{"formula": "CdMnTe2", "sg": "R3m", "case": "(0001) surface", "xc": "DFT-r2SCAN", "remark": "may be polar", "surface energy [J/m2]": 0.6}
{"formula": "MgZn3O4", "sg": "Cm", "xc": "DFT-HSE06", "theoretical least direct gap [eV]": 3.06, "density [g/cm³]": 4.962, "energy above competing phases [meV/atom]": 19, "measured": "Mg0.25Zn0.75O (alloy, wurtzite, P63mc): band gap = 3.8 eV (film, 300 K, optical absorption)"}
{"formula": "TmPdSn", "sg": "P-62m", "xc": "DFT-r2SCAN", "shear modulus [GPa]": 47, "Young's modulus [GPa]": 124}
{"formula": "La2Na2O6Pt", "sg": "C2, No. 5", "xc": "DFT-r2SCAN", "volume [Å³/atom]": 14}
{"formula": "BaO6Te2", "sg": "Cmcm, No. 63", "xc": "the RPA on formation and cohesion (on r2SCAN's orbitals)", "formation energy by the RPA [eV per atom]": -1.72, "cohesive energy by the RPA [eV per atom]": 4.05}
{"formula": "monoclinic NaSbS2", "sg": "C2/c", "xc": "diffusion Monte Carlo on cohesion (with LDA's fixed nodes, against r2SCAN)", "correction by diffusion Monte Carlo to the cohesive energy [eV per atom]": 0.02}
{"formula": "tetragonal Ru2Si3", "sg": "P-4c2", "xc": "DFT-HSE06", "volume [Å³/atom]": 14, "measured": "volume = 13.47 Å³/atom (diffraction)"}
{"formula": "antifluorite dimagnesium germanide", "sg": "Fm-3m, No. 225", "xc": "HSE06, with r2SCAN's spin-orbit correction", "theoretical band gap in the cell [eV]": 0.45, "measured": "band gap = 0.57 eV (optical indirect gap)"}
{"formula": "CrB-type scandium monosilicide(111) slab", "xc": "DFT-r2SCAN", "surface energy [J/m2]": 1.3}
{"formula": "CoGaY", "sg": "Pnma, No. 62", "case": "compare: mixture", "xc": "LDA against the same mixture", "energy in LDA above the mixture of its competing phases [meV per atom]": -93}
{"formula": "CuGdKO3", "sg": "C2/m, No. 12", "xc": "r2SCAN+U+rVV10", "largest atomic moment [μB]": 6.86, "magnetisation [T]": 0.00, "lead of parallel spins over the best other order [meV per magnetic atom]": -81}
{"formula": "Ge3LaNi(100) slab", "sg": "I4mm, No. 107", "case": "no spin", "xc": "DFT-r2SCAN", "work function [eV]": 3.8}